(110) cubic Al2Nb3C surface in P4132, No. 213; the study of adsorption in HSE06 (starting from r²SCAN's structures); HSE06-calculated oxygen adsorption energy ΔE_O -1.828 eV
tetragonal IrZr2 in I4/mcm, No. 140; r²SCAN+rVV10; average volume per atom 20.1 Å^3/atom
kesterite Ag2ZnGeS4 in I-4; HSE06 with spin-orbit coupling where it matters, at 300 K; HSE06 hole DOS mass 1.30 m_0
monoclinic Zr5MgN6 in C2/m, No. 12; DFT-r2SCAN; B0 245 GPa
B2 AgY; DFT-r2SCAN; B0 73 GPa [lab value: bulk modulus 70.1 GPa (single crystal, from measured single-crystal elastic constants)]
perovskite lanthanum titanium trioxide in Pnma, No. 62; r²SCAN+rVV10; particle elongation (Gibbs–Wulff construction) 1.01; equilibrium morphology flatness 1.012; ⟨γ⟩_Wulff 1.47 J/m2; formation energy of a 5 nm nanoparticle -3.446 eV per atom; Wulff crystal sphericity 0.94
(100) orthorhombic In2Ba surface in Imma, No. 74, slab: large; DFT-r2SCAN; O adsorption energy (r2SCAN) -1.36 eV
monoclinic ScSr2SbO6; DFT-r2SCAN; theoretical min. direct gap 4.54 eV
rhombohedral Mo2Ba3O9 in R-3c, No. 167; r²SCAN, with faces that a learned potential relaxed and DFT didn't; energy of formation of a 5 nm nanocrystal based on surface slabs optimised with an ML potential instead of DFT -2.711 eV per atom
YAgS2 in R3m, (10-14) surface; DFT-r2SCAN (remark: may be polar); surface energy σ 0.54 J/m2
orthorhombic PbCa3S4 in Pmmm, No. 47; optB86b-vdW; mass per unit volume 3.99 g cm⁻³; formation energy with respect to competing phases 19 meV per atom
hexagonal AuV2C in P63/mmc, No. 194; DFT-r2SCAN; theoretical energy gap 0.00 eV
monoclinic GeSeS in P21/c, No. 14; r²SCAN+rVV10; average volume per atom 25.7 Å^3/atom
trigonal SnSb4Se7 in P-3m1, No. 164; the study of doping limits (r²SCAN+rVV10, against HSE06's band edges); EC − EF at the n-type doping limit 0.23 eV; EF − EV at the p-type doping limit -0.05 eV
V6CoNi in Pm-3, (221) surface, no spin; DFT-r2SCAN; work function Φ 3.94 eV
orthorhombic potassium tetrachlorozincate (K2ZnCl4) in Pnma, No. 62; r²SCAN+rVV10; theoretical energy gap 5.13 eV
monoclinic In2ZnSeS3 in P2/m, No. 10; r²SCAN+rVV10; modulus of rigidity (G) 21 GPa; Young's modulus (Y) 54 GPa
rhombohedral Pb3Te2Br2 in R-3m, No. 166; r²SCAN+rVV10; modulus of rigidity (G) 13 GPa; Young's modulus (Y) 34 GPa
Ca2ZnAsN in P4/mmm, (211) surface; r²SCAN+rVV10; surface energy σ 1.07 J/m2
TlVCl3 in P63/mmc, (10-10) surface; r²SCAN+rVV10; surface energy σ 0.20 J/m2
LaCu3Ge in Cmcm; r²SCAN+rVV10; modulus of rigidity (G) 31 GPa; Young's modulus (Y) 84 GPa
tetragonal Ga2CuPd6 in P42/mnm, No. 136; DFT-r2SCAN; modulus of rigidity (G) 44 GPa; Young's modulus (Y) 121 GPa
cubic Al4MgLa in F-43m, No. 216; DFT-r2SCAN; E_f -0.21 eV per atom
orthorhombic InHo2Se in Cmcm, No. 63; DFT-r2SCAN; minimum anti-site pair energy 3.65 eV
monoclinic Cd2HgTe3 in Cc, No. 9; DFT-r2SCAN; r2SCAN high-frequency relative permittivity 9.21
tetragonal Ni9CaSi2 in I41/amd, No. 141; DFT-r2SCAN; E_f -0.35 eV per atom
LiNbO3-type magnesium metastannate; r²SCAN+rVV10, averaged at 300 K; mean hole effective mass mh* 2.96 m_0
beta-HfB2O5; DFT-r2SCAN; B0 240 GPa [lab value: bulk modulus 223 GPa (single crystal, synchrotron single-crystal X-ray diffraction in a diamond anvil cell)]
rhombohedral zirconium nitride bromide (ZrNBr) in R-3m, No. 166; r²SCAN+D4; mass per unit volume 5.41 g cm⁻³; formation energy with respect to competing phases -181 meV per atom
monoclinic GaScLa2O6 in P21/c, No. 14, neutral oxygen vacancy (V_{O}); DFT-r2SCAN; total magnetic moment change ΔM upon vacancy formation 0.00 μB
CaMnGeO4 in Pnma; r²SCAN+U; average volume per atom 13.5 Å^3/atom
MgMnF6 in R-3; r²SCAN+U, Reuss's bound at 300 K; B_Reuss at room temperature at the r2SCAN+U level 24.0 GPa